Simulation summary

ScGaAl2N4 (Cmmm), -0.75% uniaxial strain along [100]; PET-OMAD-S (machine-learned potential); lowest optical-branch frequency at the BZ center (negative for an imaginary mode): 193.1 cm-1
Rb₂NaInF₆ (I4/m), (110)-plane biaxial strain: +1.2%; HSE06+BSE; E_b^exc of the direct-exciton ground state: 2.155 eV; E_opt (first bright exciton): 5.968 eV; refractive index at 589 nm including excitonic effects: 1.518
ilmenite-type sodium niobate (R3̄), (0001)-plane biaxial strain: -2%; HSE06 hybrid DFT; calculated energy gap: 5.7 eV; vs experimental value: unstrained NaNbO3 (orthorhombic perovskite, Pbcm): band gap 3.45 eV
Ti₂TaGe₆ (C222); PET-MAD-S 1.6 (machine-learned potential) (remark: without LO-TO splitting); highest Γ-point phonon frequency: 281 cm-1
Cd₂ZrO₄ (Imma), cell parameters taken from Mg₂ZrO₄; r2SCAN meta-GGA; calculated energy gap: 2.6 eV
K2CdSnS4 (I-42m); r2SCAN meta-GGA; atomic volume: 26 Å³ per atom
Rb₂ZrClBr₅ (I4mm); HSE06 hybrid DFT; calculated energy gap: 3.9 eV
IGZO (R3m), under 2.5 GPa; evGW0@PBEsol; calculated direct band gap: 3.350 eV; vs experimental value: InGaZnO4 (R-3m) at ambient pressure: band gap 3.27 eV (powder, optical gap)
In2Ga2N3As (Pmm2), +3.6% biaxial strain in the (010) plane; DFT (PBEsol); atomic volume: 16 Å³ per atom
NbIr₃ (Pm3̄m), (001)-plane biaxial strain: +1.5%; DFT (PBEsol); lowest optical-branch frequency at the BZ center (negative for an imaginary mode): 127.4 cm-1
In₂S₂Se (Cc); HISS+SOC; speed of sound (shear waves, polycrystal): 1.789 km s⁻¹; Θ_D (elastic): 194.3 K
Ni2SnSb (P-6m2); DFT (PBEsol); atomic volume: 17 Å³ per atom
cadmium sulfide (P4₂/mnm), -3.6% strain applied along the [110] axis; DFT (PBEsol); atomic volume: 26 Å³ per atom; vs experimental value: unstrained CdS (F-43m): volume 24.81 Å³/atom (diffraction)
PbGe₂S₂Se (Cmc2₁); PET-MAD-S 1.6 (machine-learned potential) (remark: without LO-TO splitting); highest Γ-point phonon frequency: 287 cm-1
Ga2Al2BN5 (Imm2); MACE-MPA-0 (machine-learned potential); enthalpy of formation: -0.8 eV/atom
LaIn₂Al (P4/mmm); HSE12s; bulk elastic modulus: 58 GPa
1T-PtSe2 (P-3m1), +0.5% uniaxial strain along [11-20]; MS1; DOS within ~0.2 eV of E_F: 0.134 states/eV per atom
TaNb₂Ti₂Mo (Cmmm); HSE06 hybrid DFT; enthalpy of formation: 0.1 eV/atom
BeCN2 (I-4m2), +4.5% biaxial strain in the (001) plane; PET-OMat-S (machine-learned potential); strain energy E_s: 19.59 meV/atom; direction-averaged in-plane stress σ_ip (positive for tension): 6.679 GPa
InGa₂BAs₂P₂ (Cm); vdW-DF2 (remark: doubtful: it includes the strain energy of another functional's geometry); ΔH_mix relative to InGa₂BAs₄ (Cm) and InGa₂BP₄ (Cm): 0.730 meV/atom
Ge3P4 (P-43m); PET-OMAD-S (machine-learned potential) (remark: without LO-TO splitting); highest Γ-point phonon frequency: 354 cm-1
Cu₃AsTe₂Se₂ (C2), +1% strain applied along the [001] axis; HSE06 hybrid DFT; strain energy E_s: 0.333 meV/atom; axial stress under uniaxial loading (tensile positive): 0.429 GPa
Cd₂MgS₂Te (I4̄m2); r2SCAN meta-GGA; calculated direct band gap: 1.446 eV
TiSi₂C₃ (Pmm2); LAK (remark: doubtful); hole eff. mass (directional harmonic avg.): 1.966 m_e